Q: What does PBEsol give for CoNi2PtSi8 in R3m, rhombohedral (under 6 GPa pressure)?
A: The cell parameter a is 3.805 Å, the c is 37.67 Å, the density is 6.288 g cm⁻³, the average nearest-neighbor distance ⟨d_NN⟩ is 2.288 Å and the ⟨d_NN⟩ (Pt site, 8-fold coordination) is 2.437 Å.

Task: estimate the GFN1-xTB (tight binding) result for RuO2 (ruthenia) in I41/amd, tetragonal.
Answer: cell volume per atom 12.2 Å^3/atom
Experiment gives RuO2 (P42/mnm) a volume of 10.46 Å³/atom (diffraction).

Task: estimate the EAM (force field) result for Pt3W in I4/mmm, tetragonal (-2.25% biaxial strain in (001), no Poisson relaxation).
Answer: lowest optical-branch frequency at the BZ center (negative for an imaginary mode) 99.49 cm⁻¹

Task: estimate the PET-OMat-S (machine-learned potential) result for ordered Hg0.5Cd0.5Se in P3m1, trigonal.
Answer: formation energy from the elements -0.41 eV atom⁻¹